Simulation summary

| Compound | Symmetry | Case | observed | Theory | Result |
|---|---|---|---|---|---|
| Ta3AlC2 | P63/mmc | - | - | LAK | average DOS within approximately ±0.4 eV of the Fermi level 0.158 states/eV per atom |
| NaVO2 | C2/m | +0.8% biaxial strain in the (100) plane | unstrained NaVO2 (C2/m): ordered moment = 0.98 μB (powder, for V) | r²SCAN+rVV10 | average DOS within approximately ±0.4 eV of the Fermi level 0.418 states/eV per atom; maximum site-projected spin moment 1.746 μ_B; E(ε) − E(0) 1.426 meV/atom; mean in-plane stress σ∥ (positive = tensile) 2.151 GPa |
| Hf4Zr3N7 | R-3m | +4.5% shear strain between [0001] and [1-100] | - | PBEsol | average DOS within approximately ±0.4 eV of the Fermi level 0.302 states/eV per atom; E(ε) − E(0) 15.04 meV/atom; shearing stress 9.203 GPa |
| orthorhombic Co3NiSi8 | Pmmm | under uniaxial strain of +4.5% in the [100] direction, other dimensions fixed | - | PBE | average DOS within approximately ±0.4 eV of the Fermi level 0.306 states/eV per atom; uniaxial stress (+ tensile, − compressive) 11.52 GPa |